Calculated properties

At the DFT (r2SCAN) level, rhombohedral Sr2PdZnAl6 (R-3) shows a lattice parameter a of 6.612 Å and a c-axis length of 17.31 Å.
At the DFT-PBEsol level, the cubic ScAu2Zn(110) surface (Fm-3m) (4.6 Å film) shows a surface energy σ of 1.17 J/m².
At the hybrid DFT (HSE06) level, rhombohedral V2WMo2 (R-3m) shows a calculated energy gap of 0.00 eV.
According to DFT-PBEsol, a chromium atom occupying an iron lattice site in CuAl2-type FeGe2 (1 in 8) has a substitution energy E_sub of 0.46 eV.
At the PBEsol+D3(BJ) level, a neutral nitrogen interstitial defect in trigonal SrCaSi (P31m) (27-atom cell) (remark: doubtful) shows a total spin magnetic moment of the cell of 0.030 μB and a maximum spin magnetic moment on a single atom of 0.004 μB.
According to MACE-MPA-0 (machine-learned potential), monoclinic Sr6Te5Se (C2/m) has a G_VRH of 21.85 GPa, a Hill Young's modulus EH of 54.20 GPa, a largest normal-mode wavenumber at the simulation cell's Brillouin-zone center of 141.0 cm⁻¹, a νH of 0.240, a longitudinal sound velocity vl (polycrystalline) of 3.697 km s⁻¹ and a polycrystalline shear wave velocity of 2.162 km s⁻¹.
At the HISS level, WRuNi2 (P4/mmm) shows a N(E) within ~0.4 eV of EF of 0.491 states/eV per atom.
According to DFT (r2SCAN), the tetragonal WGe2(101) surface (I4/mmm) (6.1 Å film) has a WF of 4.91 eV.
According to hybrid DFT (HSE06), the monoclinic Cd2Mn3O8(110) surface (C2/m) (15.1 Å film) (remark: not the ground state) has a maximum spin magnetic moment on a single atom of 2.787 μB.
According to r2SCAN+D3(BJ), the orthorhombic Ag5Sn(100) surface (Cmmm) (8.4 Å film) (remark: doubtful: it includes the strain energy of another functional's geometry) has a surface energy σ of 1.19 J/m².
According to DFT (r2SCAN), the neutral rubidium vacancy in monoclinic RbKAuSb (P2_1/m) (32-atom cell, from the pure elements) has an E_form of 1.50 eV.
According to DFT (r2SCAN), a gallium atom occupying a silicon lattice site in monoclinic ZrFe10Si2 (C2/m) (1 in 4) has a N(E) within ~0.4 eV of EF of 0.550 states/eV per atom, a DOS spin polarization near EF of -20.75 %, a total spin magnetic moment of the cell of 47.43 μB and a maximum spin magnetic moment on a single atom of 2.889 μB.
At the MACE-MPA-0+D3(BJ) (machine-learned potential) level, orthorhombic CaO3 (Aea2) shows a V/N of 12.3 A^3/atom.
At the r2SCANh level, a fluorine atom occupying an oxygen lattice site (next to 1 Ru) in hexagonal Ba3CaRu2O9 (P6_3/mmc) (1 in 18) (remark: not the ground state; doubtful) shows a calculated widest band gap in the vicinity of the Fermi level of 0.326 eV.
At the DFT-PBEsol level, monoclinic V3S4 (C2/m) (remark: not the ground state) shows a V/N of 14.7 A^3/atom. Experimentally, it has a volume of 15.62 Å³/atom (diffraction).
According to MACE-MPA-0 (machine-learned potential), the neutral yttrium vacancy in orthorhombic Y2ScN3 (Cmc2_1) (36-atom cell, from the pure elements) (remark: doubtful) has an E_form of 7.19 eV.
According to DD-PBE0, monoclinic CsAlTe3 (P2_1/c) has a calculated widest band gap in the vicinity of the Fermi level of 2.557 eV and a calculated energy separation between the highest filled and lowest empty states of 2.557 eV.
At the HISS level, the monoclinic In2Al3P2As3(100) surface (C2) (9.1 Å film) shows a VBM depth below vacuum of 5.16 eV.
According to DFT-PBEsol, the (010) surface of Y5HfN6 (C2/m) (10.1 Å film) has a N(E) within ~0.2 eV of EF of 0.256 states/eV per atom.
At the r2SCAN+D3(BJ)-ATM level, CuPdBiSe3 (P212121) shows a V/N of 22.6 A^3/atom. Experiment gives it a volume of 22.66 Å³/atom (diffraction).
According to DFT-PBEsol, a magnesium atom occupying a scandium lattice site in rhombohedral ScBiRu2O6 (R3) (1 in 4) has a substitution energy E_sub of 2.36 eV.
According to DFT-PBEsol, a silver atom occupying a palladium lattice site (next to 2 Mg and 10 Pd) in rhombohedral MgPd5 (R32) (1 in 20) has a substitution energy E_sub of 0.06 eV.
At the HISS level, the tetragonal CdSn4Te5(100) surface (I4) (9.8 Å film) (remark: doubtful: this k-mesh is coarse for a metal) shows a VBM depth below vacuum of 4.43 eV.
At the DFT (r2SCAN) level, the neutral copper vacancy in tetragonal Ir4NiCuGa2 (P4/mmm) (32-atom cell) shows a N(E) within ~0.4 eV of EF of 0.639 states/eV per atom, a DOS spin polarization near EF of -11.76 %, a total spin magnetic moment of the cell of 8.509 μB and a maximum spin magnetic moment on a single atom of 1.133 μB.